Simulation summary

| formula | space group | system | lab value | functional | remark | result |
|---|---|---|---|---|---|---|
| tetragonal FeMnCo2 | P4/mmm | - | - | HSE06 | - | density of states within about 0.4 eV of the Fermi level 0.420 states/eV per atom; spin polarisation near the Fermi level -52.32 %; highest zone-centre vibration of the computed cell 298.1 cm⁻¹; largest spin moment on one atom 3.763 μB |
| hexagonal InPd5 | P-6m2 | - | - | r2SCAN | - | resistivity at 300 K 34.9 μΩ cm |
| PtLiZn | I4mm | - | - | PBEsol | - | volume 13.0 Å³/atom |
| LaYV2O8 | I-4 | -3% biaxial strain in the (100) plane, other dimensions held | - | r2SCAN | - | mean distance to the nearest neighbour 1.819 Å; shortest distance from O to its first shell of neighbours 1.706 Å; longest distance from O to its first shell of neighbours 1.711 Å |
| tetragonal AlInLi2Se4 | I-4 | - | - | r2SCAN+D3(BJ) | - | volume 24.2 Å³/atom |
| Fe3Ni3Sb2As | P-6 | - | - | PBEsol | not the ground state | theoretical band gap 0.00 eV |
| GdScO3 | Pnma | -2% uniaxial strain along [001] | unstrained GdScO3 (Pnma): volume = 12.47 Å³/atom (diffraction) | HSE06 | - | volume 12.4 Å³/atom |
| orthorhombic Al3InP3As | Pmm2 | +1.5% biaxial strain in the (001) plane, other dimensions held | - | GFN1-xTB (tight binding) | - | energy relative to the unstrained cell 4.689 meV/atom; mean in-plane stress, positive in tension 2.144 GPa |
| rhombohedral MoLa6O12 | R-3 | - | - | PBEsol | - | theoretical band gap 2.45 eV |
| triclinic Zn3As2O8 | P-1 | - | - | r2SCAN | without LO-TO splitting | highest zone-center phonon 860 cm-1 |
| monoclinic Ti2ScLuO7 | C2 | - | - | PBEsol | - | transverse speed of sound in a polycrystal 3.075 km/s; elastic Debye temperature 432.6 K |
| HfReSe2Te2 | P-6m2 | - | - | HSE06 | - | theoretical band gap 0.00 eV |